Computed values

We ran HSE on Hg substituting for Zn (next to 4 S) in CdZnSSe (P-4m2) (1 in 8) and found that its computed widest gap near the Fermi level is 1.904 eV and its computed gap between filled and empty levels is 1.904 eV. In experiments on Cd0.5Zn0.5S0.5Se0.5 (wurtzite, P63mc), the band gap is 2.45 eV (film, 300 K, optical transmission).